Simulation summary

At the PBEsol level, the point defect Va_O (q = 0) (site 2 of 10) in YScSiO₅ in C2, no. 5 (32-atom cell, chemical potentials of the pure elements) shows a formation energy of 6.60 eV.
At the PBE level, wurtzite cadmium telluride (112̄0) (slab thickness = 11.7 Å) shows an electron affinity of 3.96 eV. In experiments on CdTe (cubic, F-43m), the electron affinity is 4.28 eV.
At the MACE-MPA-0 (machine-learned potential) level, hexagonal La2O3 in P-3m1 shows a volume of 16.5 Å³/atom. Experimentally, La2O3 (Ia-3) has a volume of 18.62 Å³/atom (diffraction).
At the r²SCAN level, TaWS₃Se in P3m1, no. 156 (remark: doubtful) shows a density of states within about 0.4 eV of the Fermi level of 0.325 states/eV per atom.
According to PBE, LaYB₄C₄ in P4/m, no. 83 has a density of states within about 0.4 eV of the Fermi level of 0.189 states/eV per atom, a shear modulus (Hill average) of 113.6 GPa, a Young's modulus (Hill average) of 277.9 GPa, a highest zone-centre vibration of the computed cell of 1298 cm⁻¹, a Poisson's ratio (Hill average) of 0.223 and a longitudinal speed of sound in a polycrystal of 8.137 km/s.
According to PBEsol, YCN (010) in C2/m, no. 12 (slab thickness = 7.4 Å) has an ionization energy of 2.89 eV.
According to PBE+D3(BJ), MoSeTe in R3m, no. 160 has a calculated smallest direct gap of 1.391 eV.
At the r2SCAN+rVV10 level, the point defect As_S (site 2 of 8) in TiSn₂NbS₈ in P3m1, no. 156 (x_As = 4.17%) shows a density of states within about 0.4 eV of the Fermi level of 0.257 states/eV per atom.
At the r2SCAN+D3(BJ)-ATM level, Ti5C2N3 in C2/m shows a density of states within about 0.4 eV of the Fermi level of 0.312 states/eV per atom.
At the PBEsol level, Ti₂SiGe₃ (100) in C2, no. 5 (slab thickness = 4.3 Å) shows a density of states within about 0.2 eV of the Fermi level of 0.754 states/eV per atom.
At the optB88-vdW level, the point defect Si_Ge (q = 0) in GeSi₇ in R3, no. 146 (32-atom supercell) shows a density of states within about 0.4 eV of the Fermi level of 0.112 states/eV per atom.
At the LDA+SOC level, the (100) surface of LaBC in I4mm (8.0 Å film) shows a surface energy of 0.55 J/m2.